Compound; Space group; System; measured; Functional; Remark; Result
tetragonal RuCoCdAl; #99; -; -; GGA-PBE; -; "density of states within about 0.2 eV of the Fermi level 1.011 states/eV per atom; mean Fermi velocity 2.879 10⁵ m/s; spin polarisation near the Fermi level -47.69 %; largest spin moment on one atom 0.886 μB"
tetragonal BaMnSb₂; #139; -1.5% uniaxial strain along [110]; -; r²SCAN; -; calculated band gap 0.00 eV
Ta7W; Im-3m; +4.5% biaxial strain in the (001) plane; -; EAM (force field); -; volume 18.2 Å³/atom
orthorhombic HfVRe; #74; -; -; optB88-vdW; -; density of states within about 0.2 eV of the Fermi level 0.528 states/eV per atom
rhombohedral Zr₃Si₃N₈; #146; -; -; SevenNet-l3i5 (machine-learned potential); -; "shear modulus (Hill average) 71.71 GPa; Young's modulus (Hill average) 186.2 GPa; elastic constant C11 248.5 GPa; elastic constant C12 103.2 GPa; elastic constant C13 87.76 GPa; elastic constant C33 339.3 GPa"
CdZn6O7; Imm2; -; -; LDA; doubtful: it includes the strain energy of another functional's geometry; formation energy -1.54 eV/atom
trigonal MgCdHgSe₃; #156; -; -; r²SCAN; -; "elastic constant C13 34.76 GPa; elastic constant C33 79.23 GPa; elastic constant C44 13.23 GPa; Poisson's ratio (Hill average) 0.362; longitudinal speed of sound in a polycrystal 3.538 km/s; transverse speed of sound in a polycrystal 1.648 km/s"
SrGa2; P6/mmm; -; -; revTPSS; -; volume 25.3 Å³/atom
NiAu7; Fm-3m; -; -; PET-OMat-S (machine-learned potential); -; bulk modulus 141 GPa
hexagonal ZrSiC₂; #186; -; -; GGA-PBEsol; -; mean electron effective mass 0.46 m_e
tetragonal Sr₂AlTaO₆; #123; -; -; GGA-PBEsol; -; "lattice constant a 3.924 Å; lattice constant c 7.797 Å; density 6.627 g/cm³; mean distance to the nearest neighbour 2.080 Å"
Ca6SnO8; Fm-3m; -; -; SevenNet-0 (machine-learned potential); -; bulk modulus 97 GPa
trigonal K₂PdC₂; #164; -; -; PET-OMAD-S (machine-learned potential); -; volume 23.4 Å³/atom
Co; Fm-3m; at 10 GPa; Co (Fm-3m) at ambient pressure: volume 11.13 Å³/atom (291 K, diffraction); GGA-PBEsol; -; volume 10.1 Å³/atom
orthorhombic ordered Mg₀.₅Zn₀.₅F₂; #65; -; -; GW (G0W0@PBE); -; calculated smallest direct gap 9.163 eV
1T-CrSe₂; -; +3% uniaxial strain along [11-20]; -; HSEsol; -; largest spin moment on one atom 2.939 μB